Simulation summary

HfZrCN in I-4m2, (100) surface, 11.5 Å film; r2SCAN+SOC (remark: doubtful); average DOS within approximately ±0.2 eV of the Fermi level: 0.188 states/eV per atom
Pb2HfTiO6 in Cm, neutral Pb monovacancy (VPb) (site 2 of 2), 30 atoms per supercell; r2SCAN; calculated largest spacing between adjacent energy levels near the Fermi level: 3.114 eV; calculated energy gap between occupied and unoccupied states: 0.000 eV
TiCoSi in P-62m, Bi substituting for Co, 1 in 9; LDA; average DOS within approximately ±0.4 eV of the Fermi level: 0.737 states/eV per atom
Ba2ScFeO6 in Fm-3m; r2SCAN (remark: not the ground state); cell parameter a: 7.992 Å
SnCoGe in F-43m; r2SCAN+rVV10; average DOS within approximately ±0.2 eV of the Fermi level: 0.510 states/eV per atom; Fermi velocity averaged over the Fermi surface: 5.896 10⁵ m/s
RuSb in Pnma; PBEsol; formation enthalpy: -0.12 eV per atom
LaCoZn in P31m, neutral interstitial Ar (Ar_i), 27 atoms per supercell; PBEsol; maximum displacement of a host atom from its unrelaxed position: 3.098 Å
ScPd2AgGa2 in P-3m1, (10-10) surface, 7.6 Å film; r2SCAN+D3(BJ); work function φ: 4.55 eV
wadsleyite (Mg2SiO4) in Imma, substitutional Ag on the Si site (AgSi), sublattice concentration 1/8; r2SCAN+rVV10; net spin magnetisation per cell: 3 μB; highest spin magnetic moment among all atomic sites: 0.731 μB
Cd3S2Se in Fdd2, (010) surface, 18.8 Å film; HSE12; calculated band-gap energy: 2.45 eV
V2IrCoGe2 in Pm, substitutional Nb on the vanadium site (Nb_V) (site 2 of 8), sublattice concentration 1/16; PET-OMAD-S (machine-learned potential); substitutional energy: -0.20 eV
Cu7Zn in Fm-3m, substitutional Ga on the Zn site (GaZn), sublattice concentration 1/4; OFR2; average DOS within approximately ±0.4 eV of the Fermi level: 0.291 states/eV per atom
TaVSi in Pnma; PBEsol; Debye temperature from elastic constants: 484.1 K
TiCo4Ge6 in I-42m, (001) surface, 12.7 Å film; r2SCAN; work function φ: 5.06 eV
Pu2Ni2Sn (100) in P4/mbm, film 3.5 angstroms in thickness; r2SCAN (remark: not the ground state); average DOS within approximately ±0.2 eV of the Fermi level: 1.020 states/eV per atom; spin polarization around the Fermi energy: 52.47 %
TiMoSi4 in C2/m; PBEsol; formation enthalpy: -0.44 eV per atom
MgSc2Pt2 in P4/mbm, neutral Pt vacancy, 30-atom cell, from the pure elements; PBEsol; energy of formation: 2.28 eV
Sr4Mg3 (110) in I4/mmm, film 8.6 angstroms in thickness; r2SCAN+D3(BJ)-ATM+SOC; work function φ: 2.69 eV
MoRu3Ge4 in R3; LAK; average DOS within approximately ±0.4 eV of the Fermi level: 0.582 states/eV per atom
RbLi2AcBi2 (11-20) in P-3m1, film 9.8 angstroms in thickness; PBEsol; conduction band minimum below the vacuum level: 2.74 eV
wolframite-type NiMoO4 (001) in P2/c, film 7.3 angstroms in thickness; PBEsol (remark: not the ground state; doubtful: the gap is so narrow that the bands may be crossed or inverted); calculated band-gap energy: 0.04 eV [expt.: bulk NiMoO4 (P2/c): band gap = 1.7 eV (polycrystal, 295 K, optical reflectance edge)]
Au3Ag (100) in I4/mmm, film 6.1 angstroms in thickness; HSE06 (remark: doubtful: it includes the strain energy of another functional's geometry); specific surface energy: 0.95 J/m²
Pt2Sn (100) in I4/mmm, film 5.9 angstroms in thickness; HSE06; work function φ: 4.94 eV
cotunnite HfO2 in Pnma, Mn substituting for Hf, 1 in 8; HISS; calculated largest spacing between adjacent energy levels near the Fermi level: 3.893 eV; calculated energy gap between occupied and unoccupied states: 3.893 eV; net spin magnetisation per cell: 3 μB [expt.: undoped HfO2 (phase not stated): band gap = 5.68 eV (approximate value)]